First-principles data

| formula | symmetry | system | expt. | theory | remark | result |
|---|---|---|---|---|---|---|
| rock-salt PbSe | Fm-3m | - | shear modulus = 25.3 GPa (rock salt, ultrasonic sound velocity), Young's modulus = 64.3 GPa (polycrystal, PECS sintered, resonant ultrasound spectroscopy), C11 = 123.7 GPa (rock salt, 298 K), C12 = 19.3 GPa (300 K), C44 = 15.91 GPa (298 K) | AM05 | - | Hill-averaged shear modulus G<sub>H</sub> 29.54 GPa; E<sub>VRH</sub> 74.19 GPa; c<sub>11</sub> 129.6 GPa; c<sub>12</sub> 11.18 GPa; c<sub>44</sub> 17.81 GPa |
| CuI | P3m1 | +2% biaxial strain in the (0001) plane, other dimensions held | unstrained CuI (F-43m): band gap = 3.1 eV (approximate value) | r2SCAN+D3(BJ) | - | theoretical band gap 2.15 eV |
| CoNiAl<sub>2</sub> | P4/mmm | at 6 GPa | - | PET-OMAD-S (machine-learned potential) | without LO-TO splitting | highest optical phonon frequency at Γ 396 cm-1 |
| LiInOTe | Pmm2 | -0.75% biaxial strain in the (001) plane | - | PBE | - | V/N 22.0 Å³/atom |
| AlB2-type tungsten diboride | - | - | - | PBE | - | DOS within ~0.2 eV of E<sub>F</sub> 0.455 states/eV per atom; average v<sub>F</sub> 7.556 10⁵ m/s |
| Co3Fe2 | C2/m | - | - | PBEsol | - | E<sub>form</sub> 0.05 eV/atom |
| Ti<sub>2</sub>PdZn | P4/mmm | +2% biaxial strain in the (001) plane | - | PBEsol | without LO-TO splitting | highest optical phonon frequency at Γ 260 cm-1 |
| KAgBr<sub>2</sub> | P-3m1 | - | - | PBEsol | - | theoretical band gap 2.11 eV |